Computed values

| compound | symmetry | case | experiment | theory | remark | result |
|---|---|---|---|---|---|---|
| ε-Fe (10-10) | - | 4.3 Å thick | bulk Fe (phase not stated): band gap = 0 eV (a metal, no gap) | DFT-PBE | doubtful | calculated band gap 0.00 eV |
| trigonal Cu2InScO4 | P-3m1, no. 164 | - | - | DFT-PBE | - | calculated band gap 0.63 eV |
| cubic Ca2Si (111) | - | 16.6 Å thick | - | r2SCAN+D3(BJ) | - | electron affinity 2.04 eV |
| orthorhombic MoW2Sn6 | C222, no. 21 | - | - | DFT (LDA) | - | shear modulus (Hill average) 80.83 GPa; Young's modulus (Hill average) 206.1 GPa; highest zone-centre vibration of the computed cell 215.7 cm⁻¹; energy of mixing from MoSn2 and WSn2 in the P6222 structure -2.663 meV/atom; Poisson's ratio (Hill average) 0.275; longitudinal speed of sound in a polycrystal 4.739 km/s |
| orthorhombic MgZnSiO4 | I2_12_12_1, no. 24 | - | - | DFT-PBEsol | - | formation energy -2.47 eV/atom |
| Mg2Zn3O5 | R3m | F substituting for O (site 1 of 5), 20% F | - | DFT-PBE | - | lattice constant a 3.310 Å; lattice constant c 42.65 Å; mean distance from the doped site to its 4 nearest neighbours 2.229 Å; change in volume per atom 9.844 % |
| corundum-type In2O3 | R-3c, no. 167 | - | volume = 12.61 Å³/atom (diffraction) | PBE+D3(BJ) | - | volume 13.2 Å³/atom |
| Ag2Ni3Sn2 | Cm | (010) surface, 8.0 Å film | - | r2SCAN+rVV10 | - | work function 4.58 eV |